DFT results

formula; symmetry; system; functional; cell volume per atom [Å³/atom]; expt.
AlTi3C2; P63/mmc; -; PET-OMAD-S (machine-learned potential); 12.4; -
Mg4HfTiSe8; P2221; -; DFT-r2SCAN; 24.1; -
NiPt3Zr4Ge4; R3m; -; DFT-PBEsol; 18.5; -
SiGe; Pmm2; -; rev-vdW-DF2; 21.9; -
Ge4SeTe3; C2/m; -; PET-MAD-S 1.6 (machine-learned potential); 25.6; -
Bi3GaIn2; Imm2; -; DFT-PBEsol; 35.8; -
GdNiTl4; Cmcm; -; PBE+U; 24.7; -
wurtzite InSb; -; external pressure of 0.5 GPa; MACE-MPA-0 (machine-learned potential); 35.6; InSb (F-43m) at ambient pressure: volume = 33.85 Å³/atom (diffraction)
Zr2CN; Pmmn; -; DFT-PBEsol; 12.3; -
fcc Ag; -; -; optB88-vdW; 18.0; volume = 17.06 Å³/atom (diffraction)
CoBi2GeO6; R3; -; DFT (LDA); 11.5; -
Zn3CdS4; P3m1; -; DFT-PBEsol; 20.5; -
CeBaNaAsO6; F-43m; biaxial ε∥ = -3%, (001) plane; DFT-PBEsol; 12.9; -
Ga3Cd2CoHo; P-4m2; biaxial ε∥ = -3%, (001) plane; DFT-PBE; 18.9; -
AlGa2In2As5; R3m; R3m ordered phase, 29% dissimilar pairs; DFT-PBEsol; 24.8; -
GaIn3P4; P-4m2; biaxial ε∥ = +0.8%, (001) plane; PBE+D3; 24.7; -
CuGaSTe; Aem2; -; DFT-PBE; 24.1; -
Nb2VTaO10; Cm; external pressure of 2.5 GPa; PET-MAD-S 1.6 (machine-learned potential); 13.0; -
WNbO4; P21/c; -; PET-OMAD-S (machine-learned potential); 10.3; -
CuLiFBr; R3m; -; PET-MAD-S 1.6 (machine-learned potential); 17.7; -
MoNiBa2Se6; Fm-3m; -; DFT-PBEsol; 23.9; -
BiLiO2; I41/amd; -; PW91; 14.0; BiLiO2 (Ibam): volume = 14.51 Å³/atom (diffraction)
AlNbTiC; P-6m2; biaxial ε∥ = +1%, (0001) plane; PET-MAD-S 1.6 (machine-learned potential); 14.3; -
ZnMg; R-3m; external pressure of 5 GPa; DFT-PBEsol; 16.5; -
SnGe2Si5; P3m1; -; GFN1-xTB (tight binding); 23.5; -
ZnSn3O4; P4mm; -; r2SCAN+rVV10; 17.0; -
La2O2Se; P-3m1; -; PET-OMat-S (machine-learned potential); 20.9; volume = 20.44 Å³/atom (diffraction)
Ti3HfSi4; P21/m; P21/m ordered phase, 30% dissimilar pairs; PET-MAD-S 1.6 (machine-learned potential); 15.4; -
InTlClBr; P4mm; uniaxially strained by -1% along [001]; PET-OMat-S (machine-learned potential); 31.4; -
VWN2; P63/mmc; uniaxially strained by +3.6% along [11-20]; MACE-MPA-0 (machine-learned potential); 9.5; -
Ba2SnTiO6; P4/mmm; -0.5% uniaxial strain along [100]; DFT-PBE; 14.1; -
MoSnSSe3; P3m1; -; PBE+D3(BJ); 21.4; -